DFT results

| Crystal | Space group | Method | Volume [Å³ per atom] | experiment |
|---|---|---|---|---|
| NH4Cl | P-43m | SCAN | 9 | - |
| B1 lanthanum antimonide | - | LAK | 37 | volume 34.17 Å³/atom (diffraction) |
| cobalt triphosphide skutterudite | - | r²SCAN | 14 | volume 14.33 Å³/atom (diffraction) |
| cubic Laves phase LaPt2 | - | HSE | 20 | volume 19.63 Å³/atom (diffraction) |